Calculated properties

Calculations on ordered MgS0.8Se0.2 (R3m, no. 160) with PBEsol+D3 yield a V/N of 23.2 Å3/atom.
Calculations on RuSrP (P4/nmm, no. 129) ((001) plane strained biaxially by -1.6%) with SevenNet-0 (machine-learned potential) yield a V/N of 24.8 Å3/atom.
Calculations on PtSrO3 (Imma, no. 74) ((100) plane strained biaxially by +2%) with r2SCAN yield a V/N of 12.8 Å3/atom.
With PET-OMat-S (machine-learned potential), we obtain for In2CuAgAu2 (P-4m2, no. 115) a V/N of 21.8 Å3/atom.
Calculations on chalcopyrite AlAgSe2 (I-42d, no. 122) with r2SCAN yield a V/N of 24.6 Å3/atom. When it is measured, the volume is 23.83 Å³/atom (diffraction).
With PBEsol, we obtain for CdCu4Sc (F-43m, no. 216) a V/N of 14.0 Å3/atom.
With PET-MAD-S 1.6 (machine-learned potential), we obtain for Zr4Ta3TiGe4 (I-42m) a V/N of 18.6 Å3/atom.
With r²SCAN+D3(BJ), we obtain for ZrTi2Se6 (P-3m1) (-2.4% uniaxial strain along [1-100]) a V/N of 22.7 Å3/atom.
With SevenNet-0 (machine-learned potential), we obtain for CaBaOSe (P6_3mc, no. 186) a V/N of 28.2 Å3/atom.
Calculations on GaNb2C MAX phase ((0001) plane strained biaxially by +0.75%) with MACE-MPA-0 (machine-learned potential) yield a V/N of 14.9 Å3/atom.
With PBEsol, we obtain for NbLi3Se2Te2 (Cmm2, no. 35) a V/N of 32.0 Å3/atom.
With vdW-DF2, we obtain for C54 TiGe2 (Fddd, no. 70) a V/N of 18.0 Å3/atom. In the lab, TiGe2 (Fddd) shows a volume of 15.97 Å³/atom (diffraction).
With PBEsol, we obtain for CuAuRb2Se2 (C2/m, no. 12) (+2% uniaxial strain parallel to [100]) a V/N of 33.8 Å3/atom.
With PET-MAD-S 1.6+D3(BJ) (machine-learned potential), we obtain for Al3P2Sb (I-4m2, no. 119) (+2% uniaxial strain parallel to [001]) a V/N of 23.0 Å3/atom.
With GFN1-xTB (tight binding), we obtain for tungstenite (WS2) (P6_3/mmc, no. 194) (+2% uniaxial strain parallel to [1-100]) (remark: doubtful: it relaxed to a cell whose proportions differ from the given one's by over 8%) a V/N of 17.3 Å3/atom. Experimentally, unstrained WS2 (P63/mmc) has a volume of 17.68 Å³/atom (diffraction).
Calculations on Cs5RbCl2Br4 (C2/m) with HSE12 yield a V/N of 46.3 Å3/atom.
With LDA, we obtain for ordered MgS0.25Te0.75 (Pmn2_1, no. 31) a V/N of 29.5 Å3/atom.
With PBEsol, we obtain for rutile HfO2 (P42/mnm) a V/N of 12.3 Å3/atom. In experiments on HfO2 (P21/c), the volume is 11.53 Å³/atom (diffraction).
Calculations on plattnerite (PbO2) ((110) plane strained biaxially by +1.5%) with B3LYP yield a V/N of 14.8 Å3/atom. Experiment gives unstrained PbO2 (P42/mnm) a volume of 13.87 Å³/atom (diffraction).
Calculations on WC-type HfS (P-6m2) with PBEsol yield a V/N of 16.6 Å3/atom.
With LDA, we obtain for Y2MgF8 (C2/m, no. 12) a V/N of 12.3 Å3/atom.
With PET-MAD-S 1.6 (machine-learned potential), we obtain for KN3 (P4/mmm, no. 123) a V/N of 17.3 Å3/atom. Experiment gives KN3 (I4/mcm) a volume of 16.62 Å³/atom (diffraction).
Calculations on Nb7Au (P4/mmm) with HSE06 yield a V/N of 17.7 Å3/atom.
With AM05, we obtain for MgZr3Zn2NiAl2 (Amm2) a V/N of 17.0 Å3/atom.
Calculations on Zn3Hf (Pm-3m, no. 221) with PBEsol yield a V/N of 15.6 Å3/atom.
With r²SCAN+D3(BJ), we obtain for ZrSSe (P2_1/m, no. 11) ((100) plane strained biaxially by +0.75%) a V/N of 24.6 Å3/atom.
With SCAN+rVV10, we obtain for Mg2PN3 (Cmc21) (+1% uniaxial strain along [001]) a V/N of 10.7 Å3/atom. In experiments on unstrained Mg2PN3 (Cmc21), the volume is 10.87 Å³/atom (diffraction).
With r²SCAN+D3(BJ), we obtain for LuSbCl6 (C2, no. 5) a V/N of 29.2 Å3/atom.
Calculations on AlCd3ScO6 (R3m, no. 160) (under 8 GPa pressure) with r²SCANh yield a V/N of 12.6 Å3/atom.
With r2SCAN, we obtain for Sr2Zn2GeSn (P-6m2, no. 187) a V/N of 26.4 Å3/atom.
With LDA, we obtain for GaAl3P2As2 (Pmm2, no. 25) a V/N of 21.2 Å3/atom.
With LDA, we obtain for BeBaGeO4 (Cm, no. 8) a V/N of 13.8 Å3/atom.